Simulation summary

| crystal | symmetry | system | functional | volume [Å³/atom] | measured |
|---|---|---|---|---|---|
| orthorhombic MgGaH5 | Pnma, No. 62 | - | r²SCAN | 12.0 | - |
| orthorhombic BaCaCdSe3 | Cmcm, No. 63 | - | HSE06 | 29.3 | - |
| Mg4AuHg3 | P4/mmm | - | r²SCAN | 19.7 | - |
| orthorhombic Hf2Zn3 | Cmcm, No. 63 | - | r²SCAN | 17.2 | - |
| tetragonal Cu3Be | P4/mmm, No. 123 | - | r²SCAN | 10.5 | - |
| monoclinic CuHg12Cd11O24 | C2/m, No. 12 | - | r2SCANh | 15.4 | - |
| monoclinic LaSbO4 | P2_1/c, No. 14 | - | r²SCAN | 14.8 | - |
| cubic Sr2Pd6As | Fm-3m, No. 225 | - | r²SCAN | 19.2 | - |
| hexagonal CeNiAl | P-62m, No. 189 | - | r²SCAN | 18.3 | - |
| hexagonal V2ReC | P6_3/mmc, No. 194 | - | r²SCAN | 11.6 | - |
| monoclinic Li2Nb4O11 | C2/c, No. 15 | - | r2SCANh | 12.0 | - |
| orthorhombic Al4SiC4 | Pnma, No. 62 | - | r²SCAN | 11.1 | Al4SiC4 (P63mc): volume = 11.20 Å³/atom (298 K, diffraction) |
| orthorhombic ThTaB4 | Cmmm, No. 65 | non-spin-polarized | r2SCAN+rVV10 | 11.7 | - |
| trigonal Pr2SeS2 | P-3m1, No. 164 | - | r2SCAN+rVV10 | 27.2 | - |
| triclinic Zr7GeMo4O16(PO4)8 | P1, No. 1 | - | HSE06 | 15.3 | - |
| monoclinic Ba3SbP | P2_1/c, No. 14 | - | r2SCAN+rVV10 | 39.5 | - |
| Ruddlesden–Popper NaNdTiO4 | P4/nmm, No. 129 | - | r²SCAN | 12.9 | - |
| orthorhombic HfPtSi | Pnma, No. 62 | - | LDA | 15.4 | volume = 15.91 Å³/atom (diffraction) |
| triclinic MgCl6 | P-1, No. 2 | - | r2SCAN+rVV10 | 24.2 | - |
| rhombohedral CoPt7N16 | R-3, No. 148 | - | r²SCAN | 9.2 | - |
| SrFe2(PO4)2 | P21/c | - | r2SCAN+U | 12.3 | - |
| Ta2GaC MAX phase | P6_3/mmc, No. 194 | non-spin-polarized | r²SCAN | 14.2 | - |
| FeCoAl2 | P4/mmm | - | r²SCAN | 11.8 | - |
| GdAuZn2 | Cmcm | - | PBEsol | 18.6 | - |